1. LiAlSi2O6 in C2/c, no. 15: BEEF-vdW bulk modulus 130 GPa; vs observed: bulk modulus = 145 GPa (resonant ultrasound spectroscopy)
2. rock-salt MgO: BEEF-vdW bulk modulus 148 GPa; vs observed: bulk modulus = 162 GPa (300 K)
3. cubic Cs2AgBiCl6: PBE0 bulk modulus 24 GPa
4. NaBrO3 in P213: rVV10 bulk modulus 35 GPa; vs observed: bulk modulus = 29.96 GPa (cubic, single crystal, 298 K, Hill average of single-crystal constants, adiabatic, ultrasonic pulse)
5. Co3Al2Si3O12 in Ia-3d, no. 230: rVV10 bulk modulus 170 GPa
6. filled skutterudite LaRu4Sb12: SCAN bulk modulus 108 GPa; vs observed: bulk modulus = 98 GPa (filled skutterudite)
7. bcc Ba: HSE06+D3 bulk modulus 9 GPa; vs observed: bulk modulus = 10.5 GPa (isothermal)
8. alpha-NiS: BLYP bulk modulus 92 GPa; vs observed: bulk modulus = 156 GPa (NiAs type, diamond-anvil powder XRD)
9. rock-salt EuS: PBE+D3 bulk modulus 57 GPa; vs observed: bulk modulus = 60 GPa
10. wurtzite BeO in P63mc, no. 186: r²SCAN bulk modulus 220 GPa; vs observed: bulk modulus = 222.83 GPa (wurtzite, 298 K, isothermal, Hill average from single-crystal constants, ultrasonic pulse)
11. hexagonal close-packed Os: rVV10 bulk modulus 376 GPa; vs observed: bulk modulus = 411 GPa (hcp, powder, 300 K, angle-dispersive XRD in diamond anvil cell)
12. CoFe2O4 in Imma, no. 74: LDA bulk modulus 255 GPa; vs observed: CoFe2O4 (Fd-3m): bulk modulus = 185.7 GPa